Calculated properties

gamma-TaNO ((100) in-plane biaxial strain of +2.4%) was studied in DD-r2SCANH, where its computed bandgap equals 3.27 eV. Measurements on unstrained TaNO (C2/m) find a band gap of 2.03 eV (powder, optical).

MoPd4 in I4/m (+1% biaxial strain in the (001) plane) was studied in LDA, where its cell volume per atom equals 14.3 A^3/atom.

Within PBEsol, Ca10MgCd in I4/mmm is found to have a lowest zone-center optical phonon frequency (negative if imaginary) of 51.33 cm^-1.

trigonal SnTlCsF6 in P312, trigonal was studied in PBEsol, where its elastic modulus C44 equals 6.53 GPa, its Poisson's ratio νH in the Hill approximation equals 0.351, its polycrystalline P-wave velocity equals 2.234 km s⁻¹, its transverse wave speed cT in a polycrystalline solid equals 1.069 km s⁻¹ and its ΘD (elastic) equals 125.1 K.

AgBi3S6 in P-1 (+1.6% uniaxial strain along [010]) was studied in PBEsol, where its cell volume per atom equals 23.9 A^3/atom.

tetragonal MnTa3 in P4/mmm, tetragonal was studied in PBEsol, where its lowest zone-center optical phonon frequency (negative if imaginary) equals 107.4 cm^-1.

Within MACE-MPA-0 (machine-learned potential), Mg5Pd in P4/mmm (remark: without LO-TO splitting) is found to have a highest-frequency Γ mode without LO–TO splitting of 250 cm^-1.

Sr2GaBiO6 in C2/m was studied in PBEsol, where its modulus of rigidity (Hill average) equals 47.45 GPa, its modulus of elasticity (Hill average) equals 127.7 GPa, its Poisson's ratio νH in the Hill approximation equals 0.346, its polycrystalline P-wave velocity equals 5.353 km s⁻¹ and its transverse wave speed cT in a polycrystalline solid equals 2.599 km s⁻¹.